[r2SCAN+rVV10] PbIF (P4/nmm), (001) surface: ionisation energy = 6.7 eV
[r2SCAN meta-GGA] Sc2ZrN (Immm), (105) surface: surface energy = 1.5 J/m²
[r2SCAN+rVV10] thallium tungstate (C222₁): bulk modulus = 25 GPa
[HSE06 hybrid DFT] aluminum antimonide (F-43m): computed electronic band gap = 1.8 eV [expt.: band gap = 1.6 eV (zincblende, 0 K)]
[r2SCAN+rVV10] N₁₀NbSr₅Ti₄ (P4/n): D_calc = 4.90 g/cm3, formation energy with respect to competing phases = 14 meV per atom, cohesive energy (E_coh) = 5.80 eV per atom, total density of states (TDOS) at E_F = 0.11 per eV per atom
[r2SCAN meta-GGA] barium disilicide (P6/mmm): formation enthalpy = -0.4 eV per atom [expt.: BaSi2 (Pnma): formation enthalpy = -140 kJ/mol (powder, Knudsen effusion vapour pressures)]
[r2SCAN meta-GGA] BaInO₂Sc₃ (P4/nmm): average volume per atom = 20 Å³ per atom
[r2SCAN, without spin-orbit coupling, over all directions] N₂ThZn (P3m1): m_e* = 0.38 m_e
[r2SCAN, averaged at 300 K, over all directions] 15R-silicon carbide (R3m): average effective mass of holes = 1.17 m_e [expt.: SiC (phase not stated): hole mass = 1 m_e]
[r2SCAN meta-GGA] C₂GaSc₂Ta (P6₃/mmc): average volume per atom = 15 Å³ per atom
[r2SCAN meta-GGA] ZrNiPd2 (P63/mmc): total magnetic moment per atom = 0.0 μB/atom
[r2SCAN meta-GGA] O₄RhTa (Cmmm): formation enthalpy = -2.1 eV per atom